Simulation summary

Formula & Space group & Case & Method & Result & lab value \\
\hline
hexagonal Ba$_3$Ca & #187 & - & LDA & N(E) within ~0.2 eV of E$_F$ 1.609 states/eV per atom; average Fermi velocity 1.797 10⁵ m/s & - \\
orthorhombic Cu$_2$MnSiS$_4$ & #31 & - & GGA-PBEsol & maximum local spin moment 4.044 Bohr magnetons & ordered moment 4.1 μB (for Mn, 2 K, neutron powder diffraction) \\
rhombohedral Pd$_2$AgSn$_4$ & #166 & point defect Ga$_{Sn}$ (10-fold site), 1 of 16 replaced & GGA-PBEsol & substitution energy E$_{sub}$ 0.01 eV & - \\
tetragonal Rh$_2$InSn & #139 & - & WC & elastic stiffness coefficient c$_{13}$ 146.5 GPa; elastic stiffness coefficient c$_{33}$ 196.7 GPa; elastic stiffness coefficient c$_{44}$ 53.11 GPa; Poisson's ratio (Hill) 0.378; polycrystalline longitudinal sound velocity 4.489 km s⁻¹; polycrystalline shear wave velocity 1.991 km s⁻¹ & - \\